BaSrGa3 (Cmcm)
functional: r2SCAN meta-GGA
small-sphere absorption in water over the 400–700 nm range: 19 μm²/μm³
small-sphere absorption in water over the 700–1350 nm range: 5.4 μm²/μm³

Ba₃AgTa₂O₉ (C2/m)
functional: r2SCAN shifted to the HSE06 gap
static refractive index n(0): 2.24
electronic dielectric constant: 5.01
refractive index at 589 nm: 2.92
double refraction at long wavelengths: 0.180
Δn(589 nm): 0.485
direct optical absorption onset E_onset at 1 μm⁻¹: 2.03 eV

2H-niobium diselenide
functional: r2SCAN+rVV10
elastic constant C11: 153 GPa
elastic constant C12: 52.2 GPa
elastic constant C13: 11.5 GPa
elastic constant C33: 42.2 GPa
elastic constant C44: 12.6 GPa
measured: C11 106 GPa, C12 14 GPa, C13 31 GPa, C33 42 GPa (inelastic neutron scattering), C44 19.5 GPa

KZnPuSe₃ (Cmcm)
functional: r2SCAN+rVV10
NV (300 K): 3.9e+19 cm⁻³
energy offset ΔE to the next same-spin valence band: 0.09 eV
energy offset to the valence-band maximum of the other spin channel: 1.26 eV